Calculated properties

Task: estimate the optB86b-vdW result for 3R-tantalum diselenide.
Answer: formation energy -0.82 eV/atom

Q: What does r2SCAN with independent particles and HSE06's gap give for NaCuS (space group P63/mmc) (gap: HSE06, wavelength: 589, thickness: 500)?
A: The electronic permittivity by independent particles is 5.71.

Q: What does rev-vdW-DF2 give for NaNbOBr4 (space group C2)?
A: The energy above competing phases is 22 meV/atom.

Task: estimate the PBE result for CuVI3 (space group R-3c).
Answer: density 5.49 g/cm³, energy above competing phases 176 meV/atom and cohesive energy 2.80 eV/atom

Q: What does r2SCAN+U give for MgFe3O5 (space group Cmcm)?
A: The formation energy is -1.89 eV/atom.

Task: estimate the r2SCAN+U result for CrSi2O5 (space group Imma).
Answer: density 2.79 g/cm³ and energy above competing phases 58 meV/atom

Q: What does r2SCANh give for CaTiN2 (space group Pmmn)?
A: The volume is 13.3 Å³/atom.
When CaTiN2 (Pmmn) is measured, the volume is 13.41 Å³/atom (293 K, diffraction).

Q: What does r2SCAN+rVV10 give for K2CoO3 (space group Cmcm)?
A: The formation energy is -1.49 eV/atom.

Task: estimate the r2SCAN result for Rb3Na2Lu5O10 (space group R-3m).
Answer: net magnetic moment 0.00 μB/atom

Task: estimate the HSE06 result for RbTl3Br2Cl2 (space group R-3m).
Answer: calculated least direct gap 3.61 eV

Q: What does r2SCAN+rVV10 give for ScIBr (space group P21/m)?
A: The density is 4.49 g/cm³, the energy above competing phases is 1 meV/atom and the cohesive energy is 3.92 eV/atom.

Q: What does r2SCAN+U+rVV10 give for Fe3(HPO4)2(OH)5·2H2O (space group P1)?
A: The largest atomic moment is 4.01 μB, the magnetisation is 0.00 T and the lead of parallel spins over the best other order is -77 meV per magnetic atom.